HfSiC2 in P3m1, on the lattice of TiSiC2 / HSE06 / calculated E_gap 1.82 eV
Mo in Im-3m, at p = 8 GPa / LDA / calculated E_gap 0.00 eV [experimental value: Mo (Im-3m) at ambient pressure: band gap = 0 eV (a metal, no gap)]
Co3PtTe4 (cobalt platinum telluride) in P2/m / MACE-MPA-0 (machine-learned potential) / ΔHf -0.09 eV atom⁻¹
SrRuO3 (strontium ruthenium oxide) in I4/mcm, +1% uniaxial strain parallel to [110] / PW91 / mean density of states in a window of roughly ±0.2 eV centred on EF 0.425 states/eV per atom / spin polarisation in the vicinity of the Fermi level -39.59 % / largest single-site spin moment (m_max) 1.296 Bohr magnetons [experimental value: unstrained SrRuO3 (Pnma): ordered moment = 1.4 μB (for Ru, neutron powder diffraction)]
intermetallic PdNi2 in P-3m1 / PBE (remark: without LO-TO splitting) / highest-frequency Γ mode without LO–TO splitting 241 cm⁻¹
HfZr2N3 (hafnium zirconium nitride) in C2/m / LDA / calculated E_gap 0.00 eV
intermetallic NiAg in R-3m / EAM (force field) / V/N 14.6 Å^3/atom
MgCdZnO3 in P21, +3% biaxial strain in the (001) plane / r²SCAN / V/N 13.0 Å^3/atom
TiO (titanium oxide) in P6_3/mmc / WC / ΔHf -2.67 eV atom⁻¹ [experimental value: TiO (cubic, Fm-3m): formation enthalpy = -519.7 kJ/mol (298 K)]
intermetallic PdNi2Sn in Fm-3m / PET-OMat-S (machine-learned potential) / V/N 14.1 Å^3/atom
intermetallic KInSn in F-43m / PBE / Voigt–Reuss–Hill shear modulus 10.68 GPa / VRH Young's modulus 27.24 GPa / C11 41.69 GPa / C12 9.53 GPa / C44 8.07 GPa / Poisson's ratio from the Hill-averaged bulk and shear moduli 0.276
TiGeSi2N4O2 in P1, -1.2% uniaxial strain parallel to [010] / PBEsol / longest O bond length in the first coordination shell 1.794 Å / average Poisson strain 0.356 %
WC-type NbN / PBE / bulk elastic modulus 314 GPa [experimental value: NbN (hexagonal epsilon, P63/mmc): bulk modulus = 373 GPa (ceramic, 300 K, ultrasonic measurements)]
BiSbO2Te2 in Cmmm, at p = 6 GPa / r²SCAN / V/N 22.2 Å^3/atom
AgVP2 (silver vanadium phosphide) in R-3m / PBEsol / mean Fermi velocity ⟨vF⟩ 3.105 10⁵ m/s
Si2CN4 in Aea2, +2.4% biaxial strain in the (001) plane / GFN1-xTB (tight binding) / V/N 14.7 Å^3/atom